{"formula": "Ni2Mo3O8", "sg": "P63mc", "xc": "r²SCAN+rVV10", "computed minimum direct band gap [eV]": 1.35}
{"formula": "antifluorite Na2Te", "case": "on the r2SCAN+rVV10 structure", "xc": "evGW0", "computed minimum direct band gap [eV]": 4.24}
{"formula": "diamond-cubic Ge", "xc": "HSEsol", "computed minimum direct band gap [eV]": 0.91}
{"formula": "strontium calcium tungsten oxide Sr2CaWO6", "sg": "No. 14", "expt.": "band gap = 3.51 eV (double perovskite, powder, optical gap quoted from earlier work)", "xc": "r²SCAN, corrected for spin-orbit coupling", "computed minimum direct band gap [eV]": 3.58}
{"formula": "phenakite-type Li2MoO4", "xc": "SCAN", "computed minimum direct band gap [eV]": 4.86}
{"formula": "c-Zr3N4", "case": "on the r2SCAN structure", "expt.": "band gap = 1.6 eV (cubic Th3P4 type, direct; spectroscopy combined with theory, soft X-ray spectroscopy)", "xc": "r²SCAN0", "computed minimum direct band gap [eV]": 2.51}
{"formula": "danburite (CaSi2B2O8)", "xc": "r²SCANh", "computed minimum direct band gap [eV]": 7.43}
{"formula": "hexagonal Pr2O3", "xc": "HSE06", "remark": "4f levels left out", "computed minimum direct band gap [eV]": 5.54}
{"formula": "chalcopyrite CdSiAs2", "case": "on the r2SCAN structure", "expt.": "band gap = 1.6 eV", "xc": "r²SCAN0", "computed minimum direct band gap [eV]": 2.29}
{"formula": "double perovskite Ba2MgWO6", "case": "on the r2SCAN structure", "xc": "G0W0@r²SCAN, plus r²SCAN's shift by spin-orbit coupling", "computed minimum direct band gap [eV]": 4.82}
{"formula": "Gd4GaSbS9", "sg": "No. 41", "expt.": "band gap = 2.41 eV (orthorhombic)", "xc": "PBE0", "computed minimum direct band gap [eV]": 3.87}
{"formula": "Pd(IO3)2", "sg": "Pbca", "case": "on the r2SCAN+rVV10 structure", "xc": "G0W0@r²SCAN", "computed minimum direct band gap [eV]": 2.91}
{"formula": "rubidium silver vanadium sulfide Rb2AgVS4", "sg": "No. 70", "case": "on the r2SCAN+rVV10 structure", "xc": "G0W0@r²SCAN", "computed minimum direct band gap [eV]": 2.89}
{"formula": "BaPd(IO3)4", "sg": "No. 1", "expt.": "band gap = 1.97 eV (UV-vis diffuse reflectance)", "xc": "MS2", "computed minimum direct band gap [eV]": 2.49}
{"formula": "beta-alumina (NaAl11O17)", "expt.": "band gap = 6.0 eV (β-alumina)", "xc": "SCAN", "computed minimum direct band gap [eV]": 5.41}
{"formula": "carlinite (Tl2S)", "case": "on the r2SCAN+rVV10 structure", "expt.": "band gap = 1.12 eV (anti-CdI2-type superstructure, optical absorption)", "xc": "an optimally tuned hybrid with spin-orbit coupling", "computed minimum direct band gap [eV]": 1.34}
{"formula": "nickel oxide NiO", "sg": "No. 225", "expt.": "NiO (R-3m): band gap = 4.0 eV (powder, O K-edge x-ray emission and absorption)", "xc": "r²SCANh", "computed minimum direct band gap [eV]": 4.39}
{"formula": "VOCl", "sg": "No. 59", "case": "on the r2SCAN+U+rVV10 structure", "expt.": "band gap = 2.0 eV (orthorhombic layered oxyhalide (FeOCl type), optical absorption)", "xc": "HSE06", "computed minimum direct band gap [eV]": 3.12}
{"formula": "alpha-Zn2SiO4", "expt.": "band gap = 5.4 eV (willemite)", "xc": "HSE06", "computed minimum direct band gap [eV]": 4.76}
{"formula": "geikielite (MgTiO3)", "sg": "R-3", "case": "on the r2SCAN structure", "expt.": "band gap = 3.7 eV (298 K)", "xc": "CAM-B3LYP", "computed minimum direct band gap [eV]": 8.52}
{"formula": "K3Ta2AsS11", "sg": "Cc", "expt.": "optical gap = 2.21 eV (powder, electronic absorption spectroscopy)", "xc": "HSE06", "computed minimum direct band gap [eV]": 2.89}
{"formula": "chalcopyrite CdSnP2", "expt.": "band gap = 1.17 eV", "xc": "optB88-vdW", "computed minimum direct band gap [eV]": 0.15}
{"formula": "rock-salt BaO", "sg": "Fm-3m", "case": "on the r2SCAN structure", "expt.": "smallest direct gap = 3.98 eV (NaCl type, single crystal, 2 K, direct gap at X point)", "xc": "G0W0@PBE", "computed minimum direct band gap [eV]": 3.72}
{"formula": "calcite-type GaBO3", "sg": "R-3c", "case": "on the r2SCAN structure", "xc": "LC-ωPBE", "computed minimum direct band gap [eV]": 12.13}